First-principles data

Zn2CuAg [No. 119], neutral antisite copper on the silver sublattice, 36-atom supercell, elemental reference states by r2SCAN meta-GGA => ΔEf -0.17 eV
Sn3HgSbP [No. 11] by SevenNet-l3i5 (machine-learned potential) => bulk modulus B 24 GPa
wurtz-kesterite ZnAg2SiS4, antimony atom occupying a silicon lattice site, substituted fraction x = 1/4 by DD-RSH-CAM (remark: doubtful) => computed largest gap near EF 1.159 eV; vs experiment: undoped ZnAg2SiS4 (Pc): optical gap 3.28 eV
Pt2SrB [No. 153] by HSE06 hybrid DFT => electronic density of states near the Fermi level (within about 0.4 eV) 0.309 states/eV per atom
RbCu2VS4 [Ama2], P substituting for S (next to 2 Cu and 1 V), 1 in 16 by HSE06 hybrid DFT => computed largest gap near EF 1.064 eV, computed HOMO-LUMO gap 0.833 eV, total spin moment per cell 1 Bohr magnetons; vs experiment: undoped RbCu2VS4 (Ama2): band gap 1.45 eV (optical measurement)
BiAu2In [No. 59], neutral indium vacancy, 32-atom simulation cell by DFT (PBEsol) => electronic density of states near the Fermi level (within about 0.4 eV) 0.393 states/eV per atom
PdTa2Se6 [No. 12], chlorine atom occupying a selenium lattice site (site 3 of 3), substituted fraction x = 1/30 by rVV10 => energy of substitution -0.78 eV
Al6GaP2As5 [No. 160], neutral arsenic vacancy (site 1 of 5), 42-atom simulation cell by BEEF-vdW (remark: doubtful) => total spin moment per cell 0.375 Bohr magnetons, largest atomic spin magnetic moment 0.044 Bohr magnetons
half-Heusler HfRhAs [F-43m] by DD-RSH-CAM => computed largest gap near EF 0.978 eV, computed HOMO-LUMO gap 0.978 eV
(11-20) AlInPSb surface [No. 160], 6.3 Å thick layer by DFT (PBEsol) => EA 4.77 eV
Ag2PtRh2Pd [No. 12] by MACE-MPA-0 (machine-learned potential) => formation enthalpy 0.09 eV per atom
(110) lithium peroxide surface [No. 62], 7.9 Å thick layer by TASK => ionization energy 4.49 eV
(110) Nb3SiN surface [No. 63], 9.4 Å thick layer by r2SCAN meta-GGA => mean distance to the closest neighbouring atom 2.197 Å, slab thickness d between the centres of the outermost atoms 8.426 Å, separation of the closest pair of atoms 2.039 Å
NbTi4Ge3 [No. 140] by r2SCAN meta-GGA => electronic density of states near the Fermi level (within about 0.4 eV) 0.777 states/eV per atom
Hf2Zr2FeNiAs2 [Pm] by r²SCAN+rVV10 => electronic density of states near the Fermi level (within about 0.4 eV) 0.676 states/eV per atom, formation energy referenced to the Pm phases of Zr4FeNiAs2 and Hf4FeNiAs2 2.036 meV atom⁻¹
NbTe5 [No. 63], neutral tellurium vacancy (6-fold site), 36-atom simulation cell by HSE06+D3(BJ) => electronic density of states near the Fermi level (within about 0.4 eV) 0.256 states/eV per atom
(100) GaIn4Hf2 surface [No. 127], 5.0 Å thick layer by r2SCAN meta-GGA => electronic density of states near the Fermi level (within about 0.2 eV) 0.638 states/eV per atom
(010) PtRhGe2 surface [No. 31], 11.1 Å thick layer by DFT-LDA => electronic density of states near the Fermi level (within about 0.2 eV) 0.559 states/eV per atom
(100) Zn2CdO3 surface [No. 119], 9.9 Å thick layer by HSE06 hybrid DFT => EA 4.42 eV
HfZr4C5 [C2/m], Ta substituting for Zr (site 1 of 2), 1 in 12 by DFT (PBEsol) => energy of substitution 0.15 eV
AlZn5Ag4 [No. 123] by BEEF-vdW => electronic density of states near the Fermi level (within about 0.2 eV) 0.273 states/eV per atom
HgCd4S4Te [No. 44] by r²SCAN+D3(BJ)+SOC (remark: doubtful: it includes the strain energy of another functional's geometry) => formation enthalpy -0.65 eV per atom
Cu4In2SnBi [Pmm2] by r2SCAN meta-GGA => bulk modulus B 85 GPa
(010) Ge2SeTe surface [No. 8], 10.1 Å thick layer by vdW-DF3-opt2 => ionization energy 5.12 eV
Sc5Sb4Bi [Immm], Sn substituting for Sb (site 2 of 2), 25% Sn by r2SCAN meta-GGA => electronic density of states near the Fermi level (within about 0.4 eV) 0.296 states/eV per atom
nickel selenite [No. 62] by HISS (remark: not the ground state) => computed Eg 5.16 eV
B2 FeCo [No. 221], molybdenum atom occupying an iron lattice site, substituted fraction x = 1/16 by DFT (PBEsol) => energy of substitution 1.11 eV
Rh2Ti2La [No. 139], neutral antisite titanium on the lanthanum sublattice, 25-atom supercell, elemental reference states by PET-OMat-S (machine-learned potential) => ΔEf 1.98 eV
Al4GaNAs4 [No. 8], neutral nitrogen vacancy, 50-atom simulation cell by r2SCAN meta-GGA => total spin moment per cell 1 Bohr magnetons, largest atomic spin magnetic moment 0.054 Bohr magnetons
MnRh2Al [Fm-3m], (110) surface, 8.4 Å film by MVS => net spin moment 1.22 Bohr magnetons per atom
RhRu5 [No. 187], neutral nitrogen interstitial, 54-atom simulation cell by N12 => electronic density of states near the Fermi level (within about 0.4 eV) 0.951 states/eV per atom
Mo2S3Te [No. 25], indium atom occupying a molybdenum lattice site (site 4 of 4), substituted fraction x = 1/8 by r²SCAN+rVV10 => lattice constant a 3.347 Å, cell length b 12.85 Å, unit-cell edge length c 5.775 Å, mean distance between the dopant and its 6 nearest neighbours 2.571 Å, ΔV_atom/V_atom 3.100 %